[vdW-DF-C09] Ti₂Ni₂GeSi (space group Pmn2₁) (remark: doubtful: it includes the strain energy of another functional's geometry): heat of formation = -0.81 eV per atom
[HSE06@PBE] NaSi₂N₃ (space group Cmc2₁): computed direct gap E_g,dir = 5.806 eV
[DFT-PBE] μ-Nb6Fe7 (space group R-3m), +2% biaxial strain in the (0001) plane: length of lattice vector a = 4.964 Å, c-axis lattice parameter = 26.20 Å, crystal density = 8.448 g/cm³, mean nearest-neighbour distance = 2.551 Å, shortest Fe–X distance (X in the first shell) = 2.430 Å, first-shell Fe bond distance (max.) = 2.945 Å
[rev-vdW-DF2] BN (space group F-43m): incompressibility = 371 GPa; vs measured: bulk modulus 369 GPa (cubic)
[DFT (r2SCAN)] wurtzite InN (space group P6₃mc), under an applied pressure of 3 GPa (remark: doubtful: the gap is so narrow that the bands may be crossed or inverted): computed band gap = 0.12 eV; vs measured: InN (P63mc) at ambient pressure: band gap 0.7 eV (photoluminescence)
[revPBE+D3(BJ)] Cd4Hg2SeS5 (space group P3m1), +3% biaxial strain in the (11-20) plane (remark: doubtful: it includes the strain energy of another functional's geometry): strain energy per atom = 8.229 meV per atom
[MACE-MPA-0 (machine-learned potential)] Ta3Ni2Si (space group Fd-3m), at 10 GPa: cell volume per atom = 14.0 Å3/atom
[non-SCC DFTB (tight binding)] α-quartz SiO₂ (space group P3₂21): cell volume per atom = 12.3 Å3/atom; vs measured: volume 12.57 Å³/atom (diffraction)
[SevenNet-l3i5 (machine-learned potential)] cubic SrTiO3 (space group Pm-3m), +1.5% uniaxial strain along [111], other dimensions held (remark: without LO-TO splitting): maximum zone-center phonon frequency (no LO-TO splitting) = 500 cm^-1; vs measured: unstrained SrTiO3 (cubic perovskite, Pm-3m): highest zone-centre phonon 546 cm⁻¹ (earlier experimental reports)
[DFT-PBE] TiGe₃O₈ (space group Immm) (remark: doubtful): m_e* = 1.15 m0
[rSCAN] SnSi₃ (space group P3m1) (remark: without LO-TO splitting): maximum zone-center phonon frequency (no LO-TO splitting) = 467 cm^-1
[hybrid DFT (HSE06)] MgZnAsCl, free-standing 2D crystal, strained +1% along both in-plane axes (remark: doubtful): conduction band minimum below the vacuum level = 3.63 eV
[EAM (force field)] Co (space group Fm3̄m): G_Hill = 59.59 GPa, polycrystalline Young's modulus (Hill) = 160.5 GPa, elastic constant C11 = 212.2 GPa, elastic constant C12 = 156.4 GPa, elastic constant C44 = 98.42 GPa, ν_H = 0.347; vs measured: Young's modulus 199.7 GPa (β (fcc), 298 K), C11 225 GPa (298 K), C12 160 GPa (298 K), C44 92 GPa (298 K), Poisson's ratio 0.337 (β (fcc), 298 K); Co (ε, hexagonal, P63/mmc): shear modulus 76 GPa
[PET-OMat-S (machine-learned potential)] MnCoPt2Ni4 (space group Pmm2): G_Hill = 88.35 GPa, polycrystalline Young's modulus (Hill) = 227.7 GPa, ν_H = 0.289, longitudinal sound velocity v_l (polycrystalline) = 4.911 km s⁻¹, polycrystalline transverse sound velocity = 2.677 km s⁻¹, θ_D^el = 383.7 K
[PET-OMAD-S (machine-learned potential)] WSnO₄ (space group P4/mmm), biaxially strained by +2.4% in the (110) plane, cell otherwise fixed: strain energy per atom = 19.30 meV per atom, average in-plane stress (σ_xx + σ_yy)/2 (tensile > 0) = 11.39 GPa
[PET-MAD-S 1.6 (machine-learned potential)] Ru₄IrCu₃Al₆ (space group Amm2), +1.5% equibiaxial strain in (001): strain energy per atom = 6.319 meV per atom, average in-plane stress (σ_xx + σ_yy)/2 (tensile > 0) = 5.016 GPa